GGA-PBEsol run on MgCdCuO3 (Cmcm, #63) finished: average volume per atom = 12.2 Å^3/atom
GGA-PBEsol run on WMo3 (P2/m, #10) finished: average volume per atom = 15.4 Å^3/atom
PBE+D3(BJ) run on FeOCl-type titanium nitride bromide, (001)-plane biaxial strain: +1.5% finished: average volume per atom = 18.4 Å^3/atom; vs expt.: unstrained TiNBr (Pmmn): volume = 18.26 Å³/atom (diffraction)
PET-MAD-S 1.6 (machine-learned potential) run on WMoN2 (P3m1, #156), (0001)-plane biaxial strain: -1.5% finished: average volume per atom = 11.7 Å^3/atom
r2SCAN+D3(BJ) run on TaPtS4 (P2/m) finished: average volume per atom = 19.9 Å^3/atom
SevenNet-0 (machine-learned potential) run on AuCoAs (P-62m, #189) (remark: doubtful: it relaxed to a cell whose proportions differ from the given one's by over 8%) finished: average volume per atom = 16.0 Å^3/atom
GGA-PBE run on ScCo4Si (P-6m2, #187), (0001)-plane biaxial strain: -2.4% finished: average volume per atom = 12.7 Å^3/atom
PET-OMat-S (machine-learned potential) run on B27 titanium monosilicide, at a pressure of 6 GPa finished: average volume per atom = 14.4 Å^3/atom
GGA-PBE run on fcc nickel finished: average volume per atom = 10.9 Å^3/atom; vs expt.: volume = 10.94 Å³/atom (293 K, diffraction)
WC run on MgLaYO4 (I4mm) finished: average volume per atom = 12.6 Å^3/atom
LDA run on GeBi2Sb2Se7 (P3m1, #156), (0001)-plane biaxial strain: -0.5% finished: average volume per atom = 25.3 Å^3/atom
GGA-PBE run on zinc-blende gallium antimonide finished: average volume per atom = 29.9 Å^3/atom